## Sr3TeO6 [R-3]
r2SCAN meta-GGA results
energy offset between the first and second valence bands: 0.00 eV

## Mn2VSbO6 [P2_1/c]
HSE06 hybrid DFT results
maximum absolute site-projected moment within Mn spheres: 4.21 Bohr magnetons
maximum absolute site-projected moment within V spheres: 1.53 Bohr magnetons

## Mg(VO)2(PO4)2 [C2]
HSE06 hybrid DFT results
maximum absolute site-projected moment within V spheres: 0.70 Bohr magnetons

## Ti2Ni2Cu2InAl [P-4m2]
r2SCAN meta-GGA results
perceptual lightness L*: 72
CIELAB a* (+ red, − green): -2
CIE 1976 b* coordinate: 1
chroma C*: 3

## Y2Cu2Ag [Cmmm]
r2SCAN meta-GGA results
energy width ΔE of the hyperbolic window: 0.00 eV
average interband contribution to Im(ε) in the 800–2500 nm range: 42

## La4IrPd2 [C2/m]
r2SCAN meta-GGA results
Pd 4d electron count per atom (filled states): 9.2
palladium 4d band centre (filled states only, Fermi level at zero): -3.42 eV

## ScPt5As [P4/mmm]
r2SCAN meta-GGA results
formation energy per atom: -0.81 eV atom⁻¹

## Pd4Ag3Te [I4/mmm]
r2SCAN meta-GGA results
average interband contribution to Im(ε) in the 800–2500 nm range: 30

## Li4V5O10 [P1]
r2SCAN+U results
calculated energy band gap: 0.92 eV

## VOF [Pnma]
r2SCAN+U results
energy above the hull (EAH): 35 meV/atom
mass per unit volume: 4.80 g cm⁻³
lab value: VOF (rutile, P42/mnm): density = 4.46 g/cm³ (directly observed density)

## Pb8Ti8O23 [Pm]
r2SCAN+U results
C11: 153 GPa
C12: 79.6 GPa
C13: 45.3 GPa
C22: 209 GPa
C23: 83.7 GPa
C33: 177 GPa

## Ag2TeSe2S [Cc]
r2SCAN+rVV10 results
V_zz at the Te nucleus: -23.1 ×10²¹ V/m²
asymmetry parameter of the electric field gradient at Te: 0.15
V_zz at the S nucleus: 17.8 ×10²¹ V/m²
asymmetry parameter of the electric field gradient at S: 0.09
S quadrupolar coupling magnitude: 29.8 MHz
position of the highest-frequency peak in the sulfur NQR spectrum: 14.9 MHz

## Rb3Ca2PbF9 [P-3m1]
r2SCAN shifted to the HSE06 gap + spin-orbit coupling results
energy at which direct absorption first reaches 1 per micrometre: 5.91 eV
calculated offset of the absorption onset above the band gap: 0.07 eV
energy at which direct absorption first reaches 10 per micrometre: 5.91 eV
direct optical absorption coefficient α at λ = 589 nm: 0.00 per μm
limiting efficiency of a 0.5-micrometre-thick solar cell based on the direct absorption spectrum: 0.0 %

## MgPd6Zn5 [Cmmm]
r2SCAN meta-GGA results
perceptual lightness L*: 80
CIELAB a* (+ red, − green): 2
CIE 1976 b* coordinate: 8
chroma C*: 9

## In5S8 [F-43m]
r2SCAN meta-GGA results
real part of the relative permittivity at 633 nm: 6.3
imaginary part of the dielectric function at 633 nm: 0.47

## Li2BaSnTe4 [I-42m], 119Sn Mössbauer spectrum
r2SCAN+rVV10 results
Sn isomer shift relative to CaSnO3 or SnO2: 1.79 mm/s
Sn quadrupole splitting: -0.05 mm/s
V_zz at the Sn nucleus: 0.62 ×10²¹ V/m²
asymmetry parameter of the electric field gradient at Sn: 0.00

## La4Ga2Sn5 [P2/m]
r2SCAN meta-GGA results
shortest Ga–Ga distance: 2.48 Å
closest Ga–Sn contact distance: 2.71 Å
shortest Sn–Sn distance: 2.92 Å
closest La–Ga contact distance: 3.33 Å
closest La–Sn contact distance: 3.34 Å

## CaNi4Si4 [I4/m]
r2SCAN meta-GGA results
bulk modulus B_0: 138 GPa

## U3Co2Si7 [Cmmm]
r2SCAN meta-GGA results
volume per atom: 16.4 Å³/atom

## Bi2ZnO4 [C2/m]
HSE06 hybrid DFT results
calculated energy band gap: 3.00 eV

## Na2Ru(NO)(NO2)4(OH)·2H2O [C2/m]
r2SCAN shifted to the HSE06 gap results
energy at which direct absorption first reaches 1 per micrometre: 3.70 eV
calculated offset of the absorption onset above the band gap: 0.17 eV
energy at which direct absorption first reaches 10 per micrometre: 4.28 eV
direct optical absorption coefficient α at λ = 589 nm: 0.00 per μm
limiting efficiency of a 0.5-micrometre-thick solar cell based on the direct absorption spectrum: 0.5 %

## LiCa2FeN2 [P4_2/mnm]
HSE06 hybrid DFT results
calculated energy band gap: 1.75 eV

## B1 KF
r2SCAN shifted to the HSE06 gap results
static refractive index n(0): 1.39
electronic contribution to the dielectric constant: 1.94
refractive index at 589 nm: 1.40
Abbe coefficient: 100
energy at which direct absorption first reaches 1 per micrometre: 8.27 eV
calculated offset of the absorption onset above the band gap: 0.01 eV
lab value: refractive index = 1.361 (NaCl type, at 589 nm, 291 K), electronic permittivity = 1.85

## Au6ZnAl2 [Fmmm]
r2SCAN meta-GGA results
interband contribution to ε_2 at 3 eV: 7.8
interband contribution to ε_2 at 5 eV: 4.5